Computed values

- Pt7Ag3 (space group Amm2): r2SCAN formation energy from the elements 0.02 eV/atom
- BaPt (space group R-3m): r²SCAN+rVV10 formation energy from the elements -0.70 eV/atom
- Ti12Al12Si12H (space group No. 38), spin-restricted: r2SCAN formation energy from the elements -0.47 eV/atom
- TcSi23O48 (space group No. 1): r2SCAN formation energy from the elements -2.90 eV/atom
- Dy4Te3S4 (space group No. 12): r²SCAN+rVV10 formation energy from the elements -2.00 eV/atom
- potassium iridium oxide (K3IrO4) (space group No. 13): r2SCAN formation energy from the elements -1.31 eV/atom
- Ce2MgNi2 (space group P4/mbm): r²SCAN+rVV10 formation energy from the elements -0.22 eV/atom
- lanthanum scandium oxide (La3ScO6) (space group No. 148): r²SCAN+rVV10 formation energy from the elements -3.77 eV/atom
- WIr2 intermetallic (space group No. 63): r2SCAN formation energy from the elements -0.31 eV/atom
- UV2Al20 (space group Fd-3m): r2SCAN formation energy from the elements -0.21 eV/atom
- cesium terbium silver selenide (CsTb2Ag3Se5) (space group No. 63): r²SCAN+rVV10 formation energy from the elements -1.33 eV/atom
- Ti2Ni3Be (space group P63/mmc): r2SCAN formation energy from the elements -0.41 eV/atom
- barium titanium oxide (BaTi6O13) (space group No. 2): r2SCAN formation energy from the elements -3.34 eV/atom
- Ag2SeO4 (space group No. 70): r²SCAN+rVV10 formation energy from the elements -0.57 eV/atom; vs measured: formation enthalpy -94.7 kcal/mol (298 K)
- C49 HfSi2: r²SCAN+rVV10 formation energy from the elements -0.59 eV/atom
- Ag3AuCd intermetallic (space group No. 8): r2SCAN formation energy from the elements -0.10 eV/atom
- lead iridium oxide (Pb2IrO6) (space group No. 58): r2SCAN formation energy from the elements -0.96 eV/atom
- magnesium mercury telluride (MgHg2Te3) (space group No. 9): r²SCANh formation energy from the elements -0.52 eV/atom
- Ni5MnO4(BO3)2 (space group No. 62): r²SCAN+U formation energy from the elements -1.79 eV/atom
- indium gallium selenide (InGaSe3) (space group No. 169): r2SCAN formation energy from the elements -0.71 eV/atom
- titanium niobium phosphide (Ti3NbP3) (space group No. 221): r2SCAN formation energy from the elements -0.72 eV/atom
- CsSbCl4 (space group No. 2): vdW-DF3-opt2 formation energy from the elements -1.45 eV/atom
- barium thulium selenide (BaTm2Se4) (space group No. 62): r²SCAN+rVV10 formation energy from the elements -2.31 eV/atom
- Ti6Al7 (space group R-3m): r2SCAN formation energy from the elements -0.41 eV/atom
- CuPt-ordered GaAlAs2 (space group R3m): HSE06+D3 formation energy from the elements -0.48 eV/atom
- IrGa3 intermetallic (space group No. 136): r2SCAN formation energy from the elements -0.38 eV/atom; vs measured: formation enthalpy -165 kJ/mol (298 K, direct synthesis calorimetry)
- Ga24TiSi7C8N24 (space group Cm): r²SCANh formation energy from the elements -0.61 eV/atom
- CaSb2F8 (space group No. 12): r²SCAN+rVV10 formation energy from the elements -2.97 eV/atom
- Mg2PdCd2 intermetallic (space group No. 139): r2SCAN formation energy from the elements -0.24 eV/atom
- Bi2Te2O7 (space group No. 12): r2SCAN formation energy from the elements -1.18 eV/atom
- PbGeF6 (space group No. 148): PBE0 formation energy from the elements -2.57 eV/atom
- cubic Na3SbSe4: r2SCAN formation energy from the elements -0.88 eV/atom